When ScRhAgIn (F-43m) is calculated with DFT (r2SCAN), the volume is 18 Å³ per atom. When Y6MgIn3 (P21/m) is calculated with DFT (r2SCAN), the volume is 28 Å³ per atom. When YScCuGa (F-43m) is calculated with DFT (r2SCAN), the volume is 20 Å³ per atom. We ran r²SCAN+rVV10 on olivine-type Mn2SnSe4 and found that its volume is 24 Å³ per atom. When Co6Ge2B (Amm2) is calculated with DFT (r2SCAN), the volume is 11 Å³ per atom. When C7H7NO5U (P-1) is calculated with r²SCAN+rVV10, the volume is 10 Å³ per atom. As measured, it has a volume of 10.60 Å³/atom (100 K, diffraction). When PdPuO4 (P21/c) is calculated with DFT (r2SCAN), the volume is 13 Å³ per atom. We ran DFT (r2SCAN) on ScZrTe (P4/nmm) and found that its volume is 23 Å³ per atom. We ran r²SCAN+rVV10 on C8H14O4 (P21/c) and found that its volume is 9 Å³ per atom. When Co(NH3)6(SeCN)Cl2 (C2/m) is calculated with r²SCAN+rVV10, the volume is 9 Å³ per atom. Experimentally, it has a volume of 9.90 Å³/atom (293 K, diffraction). We ran r²SCAN+U on betaII-Li2CoSiO4 and found that its volume is 10 Å³ per atom. When V3CrMn2 (P4/mmm) is calculated with DFT (r2SCAN), the volume is 13 Å³ per atom.